Computed values

According to HSE, Ba replacing Ra in tetragonal RaZnPF in P4/nmm (12.5% Ba doping) has an a of 4.209 Å, a lattice constant c of 9.750 Å, an average nearest-neighbor distance at the 4-coordinate dopant site of 2.624 Å and a relative change in mean atomic volume of -0.676 %.
At the r²SCAN level, Ge replacing Sn in tetragonal Mg6GaSn in P4/mmm (1 of 8 replaced) shows an a of 4.374 Å, a lattice constant c of 8.773 Å, an average nearest-neighbor distance at the 12-coordinate dopant site of 3.088 Å and a relative change in mean atomic volume of -0.686 %.
According to r²SCAN, vanadium replacing W (next to 4 Ag, 4 Al and 4 Cu) in tetragonal W2Ag2CuAl3 in P4mm (1 of 8 replaced) has an a of 3.801 Å, a lattice constant c of 8.402 Å, an average nearest-neighbor distance at the 12-coordinate dopant site of 2.763 Å and a relative change in mean atomic volume of 0.172 %.
According to r²SCAN, tetragonal MgLa2Al7 in P-4m2 has an a of 4.385 Å and a lattice constant c of 11.35 Å.
At the HSE level, N replacing O (site 2 of 4) in monoclinic FeNbO4 in C2/m (1 of 24 replaced) (remark: not the ground state) shows an a of 12.58 Å, a lattice parameter b of 3.816 Å, a lattice constant c of 6.624 Å, an average nearest-neighbor distance at the 2-coordinate dopant site of 1.789 Å and a relative change in mean atomic volume of -0.659 %.
According to HSE, Se replacing N (site 2 of 2) in orthorhombic MgSiN2 (3.12% Se doping) has an a of 5.334 Å, a lattice parameter b of 6.491 Å, a lattice constant c of 5.024 Å and a relative change in mean atomic volume of 2.856 %.
According to r²SCAN, Se replacing P in rock-salt ScP (1 of 27 replaced) has an a of 5.324 Å, an average nearest-neighbor distance at the 6-coordinate dopant site of 2.741 Å and a relative change in mean atomic volume of 0.344 %.
At the GGA-PBEsol level, orthorhombic Co2PtNi2Al3 in Cmmm shows an a of 8.206 Å, a lattice parameter b of 8.252 Å and a lattice constant c of 2.798 Å.
At the r²SCAN level, N replacing O (site 5 of 6) in rhombohedral Cd3InGaO6 in R3m (4.17% N doping) shows an a of 3.462 Å, a lattice constant c of 44.65 Å, an average nearest-neighbor distance at the 4-coordinate dopant site of 2.243 Å and a relative change in mean atomic volume of 0.318 %.
At the r²SCAN level, triclinic Pt8PdCu2 in P-1 shows an a of 3.881 Å, a lattice parameter b of 6.140 Å and a lattice constant c of 7.255 Å.
At the r²SCAN level, Si replacing As (next to 1 Al and 3 In) in trigonal InAlAsSb in P3m1 (1 of 8 replaced) shows an a of 4.300 Å, a lattice constant c of 14.35 Å, an average nearest-neighbor distance at the 4-coordinate dopant site of 2.520 Å and a relative change in mean atomic volume of -0.329 %.
At the r²SCAN level, Zn replacing Ga in rhombohedral TlGaF6 in R-3 (1 of 4 replaced) shows an a of 5.114 Å, a lattice constant c of 14.18 Å, an average nearest-neighbor distance at the 6-coordinate dopant site of 1.935 Å and a relative change in mean atomic volume of 0.419 %.
In the lab, AgCrP2S6 (P2/c) shows a = 6.745, b = 10.632 Å (powder, X-ray diffraction, on the paper's own axes). At the r2SCAN+rVV10 level, monoclinic AgCrP2S6 in P2/c (remark: not the ground state) shows an a of 6.780 Å, a lattice parameter b of 10.57 Å, a lattice constant c of 5.919 Å, a calculated density of 3.375 g/cm3, an avg. NN distance rNN of 2.126 Å and an interaxial angle β in the conventional cell of 106.0 °.
According to HSE, tetragonal MgAg2GeS4 in I-4 has an a of 5.774 Å and a lattice constant c of 10.84 Å.
According to HSE, monoclinic SrReO3 in C2/m has an a of 12.71 Å, a lattice parameter b of 5.765 Å and a lattice constant c of 4.295 Å.
According to r²SCAN, Zr4MoIr3 in I4/mmm has an a of 4.691 Å and a lattice constant c of 12.97 Å.